First-principles data

crystal	symmetry	system	theory	remark	result	expt.
Cr<sub>2</sub>IBr<sub>5</sub>	-	2D sheet, in-plane strain: -1%, biaxial	DFT (PBEsol)	-	largest spin moment on one atom 2.741 μB; energy relative to the unstrained cell 1.160 meV/atom; mean in-plane stress, positive in tension -0.431 N/m	-
K<sub>2</sub>LiOs<sub>2</sub>O<sub>6</sub>	No. 148	uniaxially strained by -2.4% along [0001]	DFT (PBE)	-	largest spin moment on one atom 0.372 μB; energy relative to the unstrained cell 3.230 meV/atom; uniaxial stress, positive in tension -2.740 GPa	-
YCoB<sub>4</sub>	No. 55	-	DFT (PBE)	-	largest spin moment on one atom 0.000 μB	-
CoNiTi<sub>2</sub>O<sub>6</sub>	No. 146	uniaxially strained by +2.4% along [0001]	DFT (r2SCAN)	not the ground state	largest spin moment on one atom 2.526 μB; energy relative to the unstrained cell 3.889 meV/atom; uniaxial stress, positive in tension 5.196 GPa	-
Hf<sub>2</sub>ZrVO<sub>8</sub>	No. 65	-3.6% (001) biaxial strain	vdW-DF	-	largest spin moment on one atom 0.978 μB; energy relative to the unstrained cell 32.47 meV/atom; mean in-plane stress, positive in tension -12.58 GPa	-
CrMnO<sub>4</sub>	No. 11	uniaxially strained by +1.6% along [001]	DFT (PBEsol)	-	largest spin moment on one atom 2.790 μB; energy relative to the unstrained cell 0.877 meV/atom; uniaxial stress, positive in tension 1.980 GPa	-
Li<sub>4</sub>CrVO<sub>6</sub>	No. 15	-	PBE+U	-	largest spin moment on one atom 2.890 μB	-
O3-NaVO<sub>2</sub>	-	ε<sub>biax</sub> = +3% in the (001) plane, all other strains zero	DFT (PBE)	not the ground state	largest spin moment on one atom 1.536 μB	unstrained NaVO2 (C2/m): ordered moment 0.98 μB (powder, for V)
Co<sub>2</sub>RhNiP<sub>2</sub>	No. 189	uniaxially strained by +2% along [0001]	DFT (r2SCAN)	-	largest spin moment on one atom 0.957 μB	-
GdZnTl	P63/mmc	-	PBEsol+U	-	largest spin moment on one atom 7.016 μB	-
La<sub>2</sub>CoSnO<sub>6</sub>	No. 123	at a pressure of 6 GPa	vdW-DF-C09	doubtful	largest spin moment on one atom 0.494 μB	-
MgNi<sub>2</sub>Ta<sub>2</sub>O<sub>8</sub>	No. 15	-	PBE+U	-	largest spin moment on one atom 1.770 μB	-
NiSnCl<sub>6</sub>	No. 146	at the lattice parameters of NiSnBr<sub>6</sub>	DFT (LDA)	-	largest spin moment on one atom 1.433 μB	-
CeCu2Ge2	I4/mmm, no. 139	(001)-plane biaxial strain: +2.25%, cell clamped out of plane	DFT (PBE)	-	largest spin moment on one atom 0.657 μB; energy relative to the unstrained cell 11.73 meV/atom; mean in-plane stress, positive in tension 4.314 GPa	unstrained CeCu2Ge2 (I4/mmm): ordered moment 0.74 μB (for Ce, incommensurate magnetic structure, neutron diffraction)
LiCoPO4	Pnma	+3% uniaxial strain along [010]	DFT (PBE)	-	largest spin moment on one atom 2.485 μB; energy relative to the unstrained cell 2.771 meV/atom; uniaxial stress, positive in tension 2.963 GPa	unstrained LiCoPO4 (olivine, Pnma): ordered moment 3.35 μB (for Co)
HfCoAs	No. 62	-	DFT (PBE)	-	largest spin moment on one atom 0.000 μB	-
GdMn<sub>4</sub>Al<sub>8</sub>	No. 139	-	PBE+U	-	largest spin moment on one atom 6.920 μB	-
GdRuSi3	Pm-3m	-	PBE+U	-	largest spin moment on one atom 6.890 μB	-
Sr5Cr2BiO10	I4/mmm	-	PBE+U	-	largest spin moment on one atom 2.520 μB	-
Mn<sub>2</sub>CrSO<sub>7</sub>	No. 4	-	PBE+U	-	largest spin moment on one atom 4.610 μB	-
Na5Fe2Cr5O12	C2	-	DFT (r2SCAN)	-	largest spin moment on one atom 3.610 μB	-
VTe2	-	sheet	hybrid DFT (HSE06)	-	largest spin moment on one atom 1.502 μB	-
rutile MoO<sub>2</sub>	No. 136	-	DFT (PBEsol)	doubtful	largest spin moment on one atom 1.654 μB	-
MoReTe<sub>4</sub>	No. 187	-	DFT (r2SCAN)	-	largest spin moment on one atom 0.894 μB	-